Calculated properties

When Sn₂Pt₂SSe₇ (space group Cm, No. 8) is calculated with PET-OMat-S (machine-learned potential) (remark: doubtful: it includes the strain energy of another functional's geometry), the formation energy is -0.4 eV/atom.
We ran DFT (r2SCAN) on Zr₄RuRh (space group P4/mmm, No. 123) and found that its density of states within about 0.4 eV of the Fermi level is 0.814 states/eV per atom.
When TiRu₃RhAl₃ (space group P4mm, No. 99) is calculated with DFT (PBEsol), the density of states within about 0.4 eV of the Fermi level is 0.541 states/eV per atom.
When Ga on the Fe site (site 3 of 3) in Ba₃TiFe₂O₉ (space group P3̄m1, No. 164) (site fraction 1/4) is calculated with HSEsol (remark: doubtful), the calculated widest gap near the Fermi level is 1.360 eV.
We ran hybrid DFT (HSE06) on a (001)-oriented surface of La₂Sb (space group Pnma, No. 62) (thickness t = 10.5 Å) and found that its calculated band gap is 0.0 eV. As measured, bulk La2Sb (I4/mmm) has a band gap of 0 eV (a metal, no gap).
When a (110)-oriented surface of Mo₂Pd₃ (space group I4/mmm, No. 139) (thickness t = 7.7 Å) is calculated with MEAM (force field), the surface energy is 2.1 J/m2.
We ran r²SCAN+rVV10 on Bi on the Al site in fluorite-type platinum dialuminide (site fraction 1/16) and found that its density of states within about 0.4 eV of the Fermi level is 0.370 states/eV per atom.
When C on the N site in barium nitride hydride (space group P3̄m1, No. 164) (site fraction 1/9) is calculated with DFT (PBEsol), the net spin moment of the cell is 0.998 μB.
We ran hybrid DFT (HSE06) on the (10-10) surface of La3Pt2In3 (space group P-62m) (6.7 Å film) and found that its calculated band gap is 0.0 eV.
When the (10-11) surface of HfNi6Ge6 (space group P6/mmm) (11.4 Å film) is calculated with vdW-DF-cx (remark: doubtful: it includes the strain energy of another functional's geometry), the surface energy is 1.6 J/m2.
We ran SevenNet-l3i5 (machine-learned potential) on MgCd₃Sn₂O₈ (space group Pm, No. 6) and found that its volume is 13 Å³/atom.
When W substituting for Nb in Zr2NbSi2 (space group P4/mbm) (1 in 6) is calculated with OFR2 (remark: doubtful: it includes the strain energy of another functional's geometry), the substitution energy is 0.6 eV.
When D022 tantalum trialuminide is calculated with v2-sregTM, the density of states within about 0.4 eV of the Fermi level is 0.179 states/eV per atom.
When Ru₂Al₃ (space group I4/mmm, No. 139) is calculated with r²SCAN+rVV10, the density of states within about 0.2 eV of the Fermi level is 0.241 states/eV per atom.
When a (112̄0)-oriented surface of Eu₂O₂S (space group P3̄m1, No. 164) (thickness t = 5.8 Å) is calculated with DFT (PBEsol), the density of states within about 0.2 eV of the Fermi level is 1.779 states/eV per atom and the spin polarisation near the Fermi level is 100 %.
We ran HSE06+D3 on a sheet of Sb2S2Te (space group R-3m) (1 layer) and found that its mean distance to the nearest neighbour is 2.756 Å, its height between the outermost atoms is 6.870 Å and its lattice constant a is 3.994 Å.
When a neutral O interstitial defect in Pt₅In₂ (space group Cccm, No. 66) (Pt-rich limit, 28-atom supercell) is calculated with DFT (r2SCAN), the formation energy is -0.4 eV.
When a neutral vacant Cu site in MgScNiCu (space group F4̄3m, No. 216) (32-atom cell, μi = μi(pure element)) is calculated with hybrid DFT (HSE06) (remark: doubtful: it includes the strain energy of another functional's geometry), the formation energy is 0.6 eV.
We ran DFT (r2SCAN) on P substituting for S (next to 2 Mo and 1 Ta) in a sheet of TaMoS2Se2 (1 in 12) (remark: doubtful: a label or description may not fit the structure that was computed) and found that its mean distance from the doped site to its 3 nearest neighbours is 2.378 Å.
When Se on the As site in RbNaPtAs₂ (space group Cmcm, No. 63) (site fraction 1/16) is calculated with optB88-vdW, the calculated gap between filled and empty levels is 0.000 eV.
We ran hybrid DFT (HSE06) on a neutral La-on-Zn antisite in LaZnGa₃ (space group I4mm, No. 107) (25-atom simulation cell) and found that its density of states within about 0.4 eV of the Fermi level is 0.259 states/eV per atom.
When TaMoReSe₆ (space group Cm, No. 8) is calculated with r²SCAN+D3(BJ), the volume is 21 Å³/atom.
We ran MACE-MPA-0 (machine-learned potential) on the (11-20) surface of Na2AgAuTe2 (space group P-6m2) (4.7 Å film) and found that its surface energy is 0.3 J/m2.
We ran hybrid DFT (HSE06) on a neutral Ag-on-Ga antisite in Sr₂AgGa (space group P4/mmm, No. 123) (32-atom cell, μi = μi(pure element)) (remark: doubtful: it includes the strain energy of another functional's geometry) and found that its formation energy is 0.1 eV.
When rock-salt MgSe (space group Fm-3m) is calculated with DFT (PBEsol) (remark: doubtful), the electron effective mass is 0.28 m_e.
When a neutral In-on-Al antisite in InGa₃Al₂P₆ (space group C2, No. 5) (36-atom cell, μi = μi(pure element)) is calculated with DFT (r2SCAN), the formation energy is 0.9 eV.
We ran DFT (PBEsol) on Cs₂RbFeF₆ (space group Fm3̄m, No. 225) and found that its volume is 19 Å³/atom.
When a (110)-oriented surface of Rb₄KI₅ (space group I4/mmm, No. 139) (thickness t = 14.5 Å) is calculated with HSEsol (remark: doubtful: it includes the strain energy of another functional's geometry), the surface energy is 0.1 J/m2.
We ran hybrid DFT (HSE06) on a (112̄0)-oriented surface of MgPb₃S₂Se₂ (space group R3m, No. 160) (thickness t = 6.2 Å) and found that its calculated band gap is 1.2 eV.
When Ga₂AlBAs₄ (space group Cm, No. 8) is calculated with WC (remark: doubtful: it includes the strain energy of another functional's geometry), the formation energy is -0.2 eV/atom.
We ran hybrid DFT (HSE06) on In2GaAlSe6 (space group C2/c) and found that its lattice constant a is 12.12 Å, its lattice constant b is 16.51 Å, its lattice constant c is 6.253 Å, its density is 4.946 g/cm³, its mean distance to the nearest neighbour is 2.513 Å and its β of the conventional cell is 120.8 °.
When a neutral B interstitial in SrCu (space group Pnma) (32-atom cell, Cu-rich) is calculated with PET-MAD-S 1.6 (machine-learned potential), the formation energy is 0.9 eV.